## hexagonal Co3GeSn2 in P6/mmm, (0001) surface
r2SCAN results
surface energy: 1.05 J/m2

## NiCu2Zn in P4/mmm
r2SCAN results
net moment: 0.00 μB/atom

## orthorhombic As2CuLa3Te2 in Fdd2
r2SCAN results
energy of formation: -1.51 eV/atom

## As2S3 in P63, temperature: 600, bands: hse06, doping: 21
Boltzmann transport with scattering in proportion to the density of states (r²SCAN's bands fitted to HSE06's, with spin-orbit coupling) results
Seebeck coefficient with 10²¹ electrons per cm³ at 600 K, with scattering in proportion to the density of states: -120 μV/K

## Rb3As4OBr2Cl4F7 in P1
G0W0 with the Bethe-Salpeter equation (from r²SCAN) results
calculated optical gap by G0W0 and the Bethe-Salpeter equation: 5.03 eV
energy of the lowest direct exciton by G0W0 and the Bethe-Salpeter equation: 5.03 eV
calculated binding energy of the exciton that the optical gap counts: 2.01 eV

## Ag2CdGeS4 in I-42m
HSE06 results
calculated least direct gap: 1.64 eV
experimental value: Ag2CdGeS4 (Pna21): band gap 2.32 eV (UV/vis/NIR diffuse reflectance)

## tetragonal Ag2CdS4Sn in I-4
r²SCAN+rVV10 results
volume: 24.2 Å³/atom

## triclinic AsGeLiO5 in P-1
r2SCAN results
volume: 10.4 Å³/atom